DFT results

crystal	theory	calculated E_gap [eV]	measured
zircon (ZrSiO4)	an optimally tuned hybrid with spin-orbit coupling	7.62	band gap 7.1 eV (estimate from synchrotron-excited luminescence spectra)